DFT results

ordered Cs0.2Rb0.8Cl (Immm)
functional: PBEsol
remark: without LO-TO splitting
highest Γ-point phonon frequency: 150 cm⁻¹

zircon-type HfO4Si, +1% uniaxial strain along [001]
functional: r2SCAN
remark: without LO-TO splitting
highest Γ-point phonon frequency: 1016 cm⁻¹
measured: unstrained HfO4Si (I41/amd): highest zone-centre phonon = 1018 cm⁻¹ (Raman spectroscopy)

Se8Sn3Zn5 (R-3m)
functional: r2SCAN
remark: without LO-TO splitting
highest Γ-point phonon frequency: 179 cm⁻¹

Co4GaY (F-43m), -3% uniaxial strain along [001], other dimensions held
functional: r2SCAN
remark: without LO-TO splitting
highest Γ-point phonon frequency: 313 cm⁻¹

CuGdGe2Mn (I-4m2)
functional: HSE06
remark: without LO-TO splitting
highest Γ-point phonon frequency: 254 cm⁻¹

AlNTi2 (P6_3/mmc), +1% biaxial strain in the (0001) plane, other dimensions held
functional: PBEsol
remark: without LO-TO splitting
highest Γ-point phonon frequency: 601 cm⁻¹

Ga5AlP4Sb2 (Pmm2), -1.5% biaxial strain in the (001) plane
functional: r2SCAN
remark: without LO-TO splitting
highest Γ-point phonon frequency: 423 cm⁻¹

Cd2Sn2AsP3 (C2)
functional: HSE06
remark: without LO-TO splitting
highest Γ-point phonon frequency: 345 cm⁻¹

Nb (Fddd), at 6 GPa
functional: MEAM (force field)
remark: doubtful: it relaxed to a cell whose proportions differ from the given one's by over 8%; without LO-TO splitting
highest Γ-point phonon frequency: 113 cm⁻¹

Mg6S8Sn (Fm-3m)
functional: r2SCAN
remark: without LO-TO splitting
highest Γ-point phonon frequency: 364 cm⁻¹

Ta2O5 (Cmmm), +5.4% shear strain between [100] and [010]
functional: r2SCAN
remark: without LO-TO splitting
highest Γ-point phonon frequency: 859 cm⁻¹

AuBr6Cu (R-3)
functional: rev-vdW-DF2
remark: without LO-TO splitting
highest Γ-point phonon frequency: 189 cm⁻¹

BeCa2O3 (Imm2)
functional: r2SCAN
remark: without LO-TO splitting
highest Γ-point phonon frequency: 626 cm⁻¹

ordered Hf0.5Zr0.5O2 (Pmn2_1), +3% uniaxial strain along [100]
functional: PBEsol
remark: without LO-TO splitting
highest Γ-point phonon frequency: 677 cm⁻¹

Hf2SSe5Zr (Cm), -2% biaxial strain in the (001) plane
functional: HSE06+D3
remark: without LO-TO splitting
highest Γ-point phonon frequency: 311 cm⁻¹

monoclinic P2W, -1.5% uniaxial strain along [100]
functional: PET-MAD-S 1.6 (machine-learned potential)
remark: without LO-TO splitting
highest Γ-point phonon frequency: 454 cm⁻¹
measured: unstrained P2W (C2/m): highest zone-centre phonon = 508 cm⁻¹ (single crystal, Raman scattering)

Cd2GaLiS4 (I-42m)
functional: r2SCAN+D4
remark: without LO-TO splitting
highest Γ-point phonon frequency: 350 cm⁻¹

MgN2SrZn (I4mm)
functional: SevenNet-l3i5 (machine-learned potential)
remark: without LO-TO splitting
highest Γ-point phonon frequency: 690 cm⁻¹

L12 Pd3Ti, +2% biaxial strain in the (001) plane
functional: HSE06
remark: without LO-TO splitting
highest Γ-point phonon frequency: 216 cm⁻¹

SnTaZr2 (Cmcm)
functional: r2SCAN
remark: without LO-TO splitting
highest Γ-point phonon frequency: 232 cm⁻¹

Cd3Rh4Ti (P4/mmm)
functional: r2SCAN
remark: without LO-TO splitting
highest Γ-point phonon frequency: 236 cm⁻¹

In2Sb (P6_3/mmc)
functional: HSE06
remark: without LO-TO splitting
highest Γ-point phonon frequency: 113 cm⁻¹

In2S3 (R-3c), -3% biaxial strain in the (11-20) plane
functional: MACE-MPA-0 (machine-learned potential)
remark: without LO-TO splitting
highest Γ-point phonon frequency: 333 cm⁻¹
measured: unstrained In2S3 (beta, I41/amd): highest zone-centre phonon = 368 cm⁻¹ (300 K, Raman)

Mo2Ta3 (R-3m)
functional: HISS
remark: without LO-TO splitting
highest Γ-point phonon frequency: 254 cm⁻¹

fluorite-type SrCl2 (Fm-3m), +1.2% biaxial strain in the (111) plane
functional: r2SCAN
remark: without LO-TO splitting
highest Γ-point phonon frequency: 182 cm⁻¹

Sn2PbSi5 (P-42m), -2.25% uniaxial strain along [001], other dimensions held
functional: r2SCAN
remark: without LO-TO splitting
highest Γ-point phonon frequency: 437 cm⁻¹

R-Nb2O5 (C2/m), -3% uniaxial strain along [001], other dimensions held
functional: PET-OMat-S (machine-learned potential)
remark: without LO-TO splitting
highest Γ-point phonon frequency: 801 cm⁻¹
measured: unstrained Nb2O5 (N, C2/m): highest zone-centre phonon = 995 cm⁻¹ (298 K)

Co2Ge2Lu (I4/mmm), -3% uniaxial strain along [001]
functional: HSE06
remark: without LO-TO splitting
highest Γ-point phonon frequency: 328 cm⁻¹

Pd2CoNi (C2/m)
functional: SevenNet-l3i5 (machine-learned potential)
remark: without LO-TO splitting
highest Γ-point phonon frequency: 257 cm⁻¹

CaPb4Te5 (I4/mmm)
functional: HSE06
remark: without LO-TO splitting
highest Γ-point phonon frequency: 163 cm⁻¹

Al3AsSb2 (Imm2)
functional: PBEsol
remark: without LO-TO splitting
highest Γ-point phonon frequency: 342 cm⁻¹

AsIn3NSb (P3m1)
functional: PBEsol
remark: without LO-TO splitting
highest Γ-point phonon frequency: 483 cm⁻¹